Formula, Symmetry, Functional, Volume [Å³/atom], experiment
FeSeS, Pmn21, r²SCAN, 14.9, -
Lu₃GaZr₂F₂₀, #5, r²SCAN, 14.9, -
B₃PS₂, #160, r2SCAN+rVV10, 13.0, -
Li₂ScBi, #225, GGA-PBEsol, 19.3, -
Mo2NH, I41/amd, GGA-PBEsol, 9.2, -
Sr₂Hg, #62, r²SCAN, 38.3, -
SrZn3, P63/mmc, GGA-PBE, 23.4, -
pilsenite (Bi₄Te₃), -, r2SCAN+rVV10, 34.6, volume = 34.22 Å³/atom (diffraction)
potassium metaantimonate, #221, r2SCAN+rVV10, 12.4, KSbO3 (R-3): volume = 15.11 Å³/atom (diffraction)
Li₃IrPd₂, #187, r²SCAN, 13.5, -
CaAu, #221, r²SCAN, 23.4, -
HgVO₃, #12, r2SCAN+rVV10, 15.1, -
SnTa2Se4, R3m, GGA-PBE, 23.9, -
RaZn₂, #191, r²SCAN, 30.1, -
SrPdGe₃, #107, r²SCAN, 20.8, -
LiBH4, P42/nmc, r²SCAN, 7.7, -